Calculated properties

PBEsol+U run on Ta2Mn2O7 [Fd-3m], spins alternating (001) planes finished: calculated smallest direct gap = 2.645 eV
PBEsol run on YInBN3 [C2/m] finished: volume = 12.3 Å³/atom
PBEsol run on CuMnO2 [P-1], +1.5% biaxial strain in the (001) plane finished: largest spin moment on one atom = 3.501 μB, energy relative to the unstrained cell = 2.467 meV/atom, mean in-plane stress, positive in tension = 2.560 GPa; vs experiment: unstrained CuMnO2 (triclinic, magnetically ordered, P-1): ordered moment 3.05 μB (powder, for Mn, earlier neutron diffraction)
r²SCAN run on MgCoO2 [R-3m], at 2 GPa finished: net moment = 0.75 μB/atom